Crystal	Space group	System	observed	Theory	Remark	Result
AlGaPAs	Pmc21	-	-	HSE06@PBE	-	theoretical band-gap energy 1.80 eV
CsRb3H4	Pm-3m	-	-	GGA-PBEsol	-	electron band mass 0.47 m0
alpha-quartz GeO2	P3121	-	volume = 13.54 Å³/atom (298 K, diffraction)	rigid-ion Morse (force field)	-	V/N 16.6 Å³ per atom
LiCrPBr	P3m1	(11-20) face, 7.0 Å slab	-	GGA-PBE	-	largest local spin magnetic moment μ_spin 3.187 μB
Ag3SBr	R3	As substituting for S, 1 in 7	-	GGA-PBEsol	-	energy of substitution 1.34 eV
As2Se3 (arsenic(III) selenide)	-	two-dimensional crystal	-	HSE	-	IP 6.04 eV
HfSn3O8	P2/m	neutral O-site vacancy (V_O) (site 4 of 4), 24-atom cell, chemical potentials of the pure elements	-	MACE-MPA-0 (machine-learned potential)	-	formation energy E_f 4.50 eV
HfVSe4	C2/m	two-dimensional crystal, 2L	-	GGA-PBEsol	-	work function φ 5.51 eV
AlSb (aluminium antimonide)	F-43m	(110) face, 10.9 Å slab	-	SevenNet-0 (machine-learned potential)	-	E_surf 0.46 J/m2
chalcopyrite copper gallium selenide	-	(110) face, 7.8 Å slab	-	r²SCAN	-	IP 5.24 eV
3R-molybdenum(IV) telluride	-	neutral Mo-site vacancy (V_Mo), 36-atom supercell	-	vdW-DF-cx	doubtful: the moment doesn't fit the electron count, so bands are partly filled on this k-mesh	total magnetization of the cell 1.429 μB; largest local spin magnetic moment μ_spin 0.257 μB
CoPdNi	P3m1	-	-	MACE-MPA-0 (machine-learned potential)	-	Hill-averaged shear modulus GH 87.51 GPa; Hill-averaged Young's modulus 227.3 GPa; elastic modulus C11 319.7 GPa; elastic modulus C12 139.2 GPa; elastic modulus C13 105.8 GPa; elastic modulus C33 351.6 GPa
FeCo3	C2/c	-	-	MACE-MPA-0 (machine-learned potential)	-	ΔHf 0.03 eV per atom
W2MoSi6	Fmmm	(001) face, 20.4 Å slab	-	GGA-PBEsol	-	average DOS within approximately ±0.2 eV of the Fermi level 0.306 states/eV per atom
ZrPtSi	F-43m	(110) surface, 10.7 Å film	-	GGA-PBE	doubtful: the gap is so narrow that the bands may be crossed or inverted	theoretical lowest direct band-gap energy E_dir 0.205 eV
HfTiN2	P4/mmm	C-for-N substitution (C_N) (next to 2 Hf and 4 Ti), C doping level: 12.5%	-	GGA-PBE	-	average DOS within approximately ±0.4 eV of the Fermi level 0.357 states/eV per atom